| crystal | symmetry | functional | volume per atom [Å³/atom] | experimental value |
|---|---|---|---|---|
| hexagonal SrNi3 | P6_3/mmc, #194 | DFT-r2SCAN | 18.1 | - |
| monoclinic Ti5TaC3 | C2/m, #12 | DFT-r2SCAN | 13.4 | - |
| orthorhombic MgNiGeO4 | Imma, #74 | r2SCAN+U | 10.0 | - |
| cubic YSc3O6 | Ia-3, #206 | SCAN | 12.6 | - |
| monoclinic Zn15PtO16 | Cm, #8 | DFT-PBEsol | 11.9 | - |
| tetragonal ordered Sr0.8Ca0.2O | I4/m, #87 | DFT-HSE06 | 16.5 | - |
| monoclinic Li2FeTiO4 | Cm, #8 | r2SCAN+U | 9.2 | - |
| tetragonal Mg4Ga2N | I4_1/amd, #141 | DFT-r2SCAN | 16.1 | - |
| Rb5O2F | Cmcm | DFT-r2SCAN | 31.9 | - |
| SmAsTe | Pnma | HSE06+D3 | 24.7 | volume = 25.89 Å³/atom (293 K, diffraction) |
| orthorhombic Ta3AlN | Cmcm, #63 | DFT-r2SCAN | 14.4 | - |
| tetragonal SrTi2As2O | P4/mmm, #123 | DFT-r2SCAN | 19.1 | - |
| orthorhombic BaCaCu | Cmcm, #63 | r2SCAN+rVV10 | 35.9 | - |
| orthorhombic SrYPd2 | Amm2, #38 | DFT-r2SCAN | 24.7 | - |
| cubic LuTi7N8 | Fm-3m, #225 | DFT-r2SCAN | 9.9 | - |
| trigonal K3BrCl2 | P-3m1, #164 | DFT-r2SCAN | 32.7 | - |